HSE06 run on Ni2In-type BaF₂, at 16 GPa finished: strong-absorption onset (α = 10 μm⁻¹) = 9.308 eV, reflectivity at 589 nm = 5.998 %, real refractive index (589 nm) = 1.649, extinction coefficient at 589 nm = 0.000, real refractive index (193 nm) = 1.755, extinction coefficient at 193 nm = 0.000; vs experiment: BaF2 (cubic, Fm-3m) at ambient pressure: refractive index 1.4744 (single crystal, at 589 nm, 298 K)
r²SCAN run on IrAsTe (Pca2₁, no. 29), -0.75% uniaxial strain along [010] finished: strong-absorption onset (α = 10 μm⁻¹) = 1.932 eV, reflectivity at 589 nm = 47.63 %, real refractive index (589 nm) = 5.336, extinction coefficient at 589 nm = 0.780, real refractive index (193 nm) = 1.619, extinction coefficient at 193 nm = 2.661
HSEsol run on Mg₂BeSeTe₂ (Imm2, no. 44), -1.2% biaxial strain in the (010) plane finished: strong-absorption onset (α = 10 μm⁻¹) = 4.255 eV, reflectivity at 589 nm = 18.10 %, real refractive index (589 nm) = 2.481, extinction coefficient at 589 nm = 0.000, real refractive index (193 nm) = 2.174, extinction coefficient at 193 nm = 2.468
SCAN+rVV10 run on AuCs₅O₂Te (P4/mmm, no. 123), +1.5% uniaxial strain along [001], other dimensions held finished: strong-absorption onset (α = 10 μm⁻¹) = 2.639 eV, reflectivity at 589 nm = 13.24 %, real refractive index (589 nm) = 2.144, extinction coefficient at 589 nm = 0.014, real refractive index (193 nm) = 1.396, extinction coefficient at 193 nm = 0.976
r²SCAN run on Al₃InAsSb₃ (Amm2, no. 38) finished: strong-absorption onset (α = 10 μm⁻¹) = 2.145 eV, reflectivity at 589 nm = 36.99 %, real refractive index (589 nm) = 4.060, extinction coefficient at 589 nm = 0.411, real refractive index (193 nm) = 0.915, extinction coefficient at 193 nm = 2.364
r²SCAN run on CsTaF6 (R-3m), on the lattice of RbTaF6 finished: strong-absorption onset (α = 10 μm⁻¹) = 7.182 eV, reflectivity at 589 nm = 4.877 %, real refractive index (589 nm) = 1.567, extinction coefficient at 589 nm = 0.000, real refractive index (193 nm) = 1.873, extinction coefficient at 193 nm = 0.000
mTASK run on N (Pa-3) finished: strong-absorption onset (α = 10 μm⁻¹) = 10.27 eV, reflectivity at 589 nm = 2.094 %, real refractive index (589 nm) = 1.338, extinction coefficient at 589 nm = 0.000, real refractive index (193 nm) = 1.414, extinction coefficient at 193 nm = 0.000; vs experiment: N2 (Pa-3): refractive index 1.21 (film, at 632.8 nm, 20 K, double-laser interferometry during growth)
SCAN0 run on AlAgGeS₄ (I4̄, no. 82), +2% uniaxial strain along [001], other dimensions held finished: strong-absorption onset (α = 10 μm⁻¹) = 4.391 eV, reflectivity at 589 nm = 16.55 %, real refractive index (589 nm) = 2.372, extinction coefficient at 589 nm = 0.000, real refractive index (193 nm) = 2.833, extinction coefficient at 193 nm = 1.143
evGW@r2SCAN run on AsF₃ (Ama2, no. 40) finished: strong-absorption onset (α = 10 μm⁻¹) = 10.60 eV, reflectivity at 589 nm = 3.103 %, real refractive index (589 nm) = 1.428, extinction coefficient at 589 nm = 0.000, real refractive index (193 nm) = 1.506, extinction coefficient at 193 nm = 0.000
r²SCAN run on Na₂TeF₆ (P3̄1m, no. 162), P-31m order with 33% unlike pairs finished: strong-absorption onset (α = 10 μm⁻¹) = 2.505 eV, reflectivity at 589 nm = 15.33 %, real refractive index (589 nm) = 2.287, extinction coefficient at 589 nm = 0.000, extinction coefficient at 193 nm = 0.792
MN12-SX run on Pb₆S₂SeTe₃ (C2/m, no. 12), +0.75% biaxial strain in the (001) plane finished: strong-absorption onset (α = 10 μm⁻¹) = 2.019 eV, reflectivity at 589 nm = 49.35 %, real refractive index (589 nm) = 5.635, extinction coefficient at 589 nm = 0.693, real refractive index (193 nm) = 0.814, extinction coefficient at 193 nm = 1.637
AK13 run on AlGaIn₂N₄ (Amm2, no. 38), +1% uniaxial strain along [100], other dimensions held finished: strong-absorption onset (α = 10 μm⁻¹) = 2.957 eV, reflectivity at 589 nm = 18.41 %, real refractive index (589 nm) = 2.474, extinction coefficient at 589 nm = 0.246, real refractive index (193 nm) = 2.340, extinction coefficient at 193 nm = 1.084
r²SCAN run on alpha-PbO2-type SnO2 (Pbcn) finished: strong-absorption onset (α = 10 μm⁻¹) = 4.093 eV, reflectivity at 589 nm = 12.75 %, real refractive index (589 nm) = 2.111, extinction coefficient at 589 nm = 0.016, real refractive index (193 nm) = 2.268, extinction coefficient at 193 nm = 0.578; vs experiment: SnO2 (cassiterite, P42/mnm): refractive index 1.9968 (at 589 nm, anisotropic crystal)
HSE06 run on Tl2LiAgBr2Cl2 (Pmm2), on the lattice of Cs2LiAgBr2Cl2 finished: strong-absorption onset (α = 10 μm⁻¹) = 4.086 eV, reflectivity at 589 nm = 11.87 %, real refractive index (589 nm) = 2.051, extinction coefficient at 589 nm = 0.000, real refractive index (193 nm) = 2.341, extinction coefficient at 193 nm = 1.507
GW (G0W0@HSE06) run on Al2SiO5 (Pnnm), at 16 GPa finished: strong-absorption onset (α = 10 μm⁻¹) = 10.39 eV, reflectivity at 589 nm = 4.590 %, real refractive index (589 nm) = 1.545, extinction coefficient at 589 nm = 0.000, real refractive index (193 nm) = 1.617, extinction coefficient at 193 nm = 0.000; vs experiment: Al2SiO5 (andalusite, Pnnm) at ambient pressure: refractive index 1.639 (at 589 nm, mean over directions)
LAK run on Bi4Ti3O12 (I4/mmm), at 7.5 GPa finished: strong-absorption onset (α = 10 μm⁻¹) = 3.859 eV, reflectivity at 589 nm = 20.82 %, real refractive index (589 nm) = 2.678, extinction coefficient at 589 nm = 0.000, real refractive index (193 nm) = 2.575, extinction coefficient at 193 nm = 1.849; vs experiment: Bi4Ti3O12 (phase not stated) at ambient pressure: refractive index 2.59 (single crystal)
optPBE-vdW run on ordered ZnS₀.₂Te₀.₈ (I4̄, no. 82) finished: strong-absorption onset (α = 10 μm⁻¹) = 2.334 eV, reflectivity at 589 nm = 31.11 %, real refractive index (589 nm) = 3.497, extinction coefficient at 589 nm = 0.290, real refractive index (193 nm) = 1.392, extinction coefficient at 193 nm = 2.326
r²SCAN run on CuLaO₂ (P6₃/mmc, no. 194) finished: strong-absorption onset (α = 10 μm⁻¹) = 3.008 eV, reflectivity at 589 nm = 15.94 %, real refractive index (589 nm) = 2.329, extinction coefficient at 589 nm = 0.000, real refractive index (193 nm) = 1.915, extinction coefficient at 193 nm = 0.738
PBEsol run on Sr2ScBiSn2O9 (Cmmm) finished: strong-absorption onset (α = 10 μm⁻¹) = 2.985 eV, reflectivity at 589 nm = 19.38 %, real refractive index (589 nm) = 2.573, extinction coefficient at 589 nm = 0.000, real refractive index (193 nm) = 2.169, extinction coefficient at 193 nm = 1.250
r²SCAN run on Al₂Zn₃S₅Se (R3, no. 146), +1% biaxial strain in the (0001) plane finished: strong-absorption onset (α = 10 μm⁻¹) = 4.059 eV, reflectivity at 589 nm = 17.33 %, real refractive index (589 nm) = 2.426, extinction coefficient at 589 nm = 0.000, real refractive index (193 nm) = 2.499, extinction coefficient at 193 nm = 1.690
RS-DDH run on In2TiF6 (C2/m) finished: strong-absorption onset (α = 10 μm⁻¹) = 3.051 eV, reflectivity at 589 nm = 12.14 %, real refractive index (589 nm) = 2.069, extinction coefficient at 589 nm = 0.000, real refractive index (193 nm) = 1.791, extinction coefficient at 193 nm = 0.795
TPSSh run on HgCdBe₆Se₈ (F4̄3m, no. 216), on the lattice of Be6CdHgS8 finished: strong-absorption onset (α = 10 μm⁻¹) = 3.823 eV, reflectivity at 589 nm = 20.40 %, real refractive index (589 nm) = 2.647, extinction coefficient at 589 nm = 0.000, real refractive index (193 nm) = 3.671, extinction coefficient at 193 nm = 1.484
SCAN run on Na₂HI (P4/mmm, no. 123) finished: strong-absorption onset (α = 10 μm⁻¹) = 4.003 eV, reflectivity at 589 nm = 8.943 %, real refractive index (589 nm) = 1.853, extinction coefficient at 589 nm = 0.000, real refractive index (193 nm) = 1.833, extinction coefficient at 193 nm = 0.678
HSE06 run on TiCs₂F₂Cl₄ (C2/m, no. 12) finished: strong-absorption onset (α = 10 μm⁻¹) = 3.954 eV, reflectivity at 589 nm = 7.347 %, real refractive index (589 nm) = 1.744, extinction coefficient at 589 nm = 0.000, real refractive index (193 nm) = 1.778, extinction coefficient at 193 nm = 0.178
PBEsol run on SrN₆ (P2₁/m, no. 11), +1.5% uniaxial strain along [100] finished: strong-absorption onset (α = 10 μm⁻¹) = 4.274 eV, reflectivity at 589 nm = 13.54 %, real refractive index (589 nm) = 2.164, extinction coefficient at 589 nm = 0.000, real refractive index (193 nm) = 0.555, extinction coefficient at 193 nm = 1.746
PBEsol run on SnRb₂H₅F (I4mm, no. 107) finished: strong-absorption onset (α = 10 μm⁻¹) = 4.342 eV, reflectivity at 589 nm = 9.541 %, real refractive index (589 nm) = 1.894, extinction coefficient at 589 nm = 0.001, real refractive index (193 nm) = 1.914, extinction coefficient at 193 nm = 1.297
CAM-B3LYP run on GaAlNP (Pmn21) finished: strong-absorption onset (α = 10 μm⁻¹) = 5.470 eV, reflectivity at 589 nm = 16.64 %, real refractive index (589 nm) = 2.378, extinction coefficient at 589 nm = 0.000, real refractive index (193 nm) = 3.056, extinction coefficient at 193 nm = 0.401
HSE06 run on Ca2PN3 (Cmce) finished: strong-absorption onset (α = 10 μm⁻¹) = 4.672 eV, reflectivity at 589 nm = 13.64 %, real refractive index (589 nm) = 2.171, extinction coefficient at 589 nm = 0.000, real refractive index (193 nm) = 2.510, extinction coefficient at 193 nm = 0.795
HSE06 run on ZnNaI₃ (C2/m, no. 12) finished: strong-absorption onset (α = 10 μm⁻¹) = 4.012 eV, reflectivity at 589 nm = 12.58 %, real refractive index (589 nm) = 2.099, extinction coefficient at 589 nm = 0.000, real refractive index (193 nm) = 2.630, extinction coefficient at 193 nm = 1.136
SOGGA11 run on CaMgGe (P-62m), +0.8% uniaxial strain along [0001] finished: strong-absorption onset (α = 10 μm⁻¹) = 1.501 eV, reflectivity at 589 nm = 57.51 %, real refractive index (589 nm) = 4.546, extinction coefficient at 589 nm = 3.470, real refractive index (193 nm) = 0.829, extinction coefficient at 193 nm = 1.713
r²SCAN run on SnSeO5 (C2/c), at 1.5 GPa finished: strong-absorption onset (α = 10 μm⁻¹) = 4.178 eV, reflectivity at 589 nm = 9.940 %, real refractive index (589 nm) = 1.921, extinction coefficient at 589 nm = 0.000, real refractive index (193 nm) = 2.054, extinction coefficient at 193 nm = 0.546
GW (G0W0@r2SCAN) run on LaAlSe2 (Cm) finished: strong-absorption onset (α = 10 μm⁻¹) = 2.315 eV, reflectivity at 589 nm = 33.44 %, real refractive index (589 nm) = 3.721, extinction coefficient at 589 nm = 0.273, real refractive index (193 nm) = 2.540, extinction coefficient at 193 nm = 2.080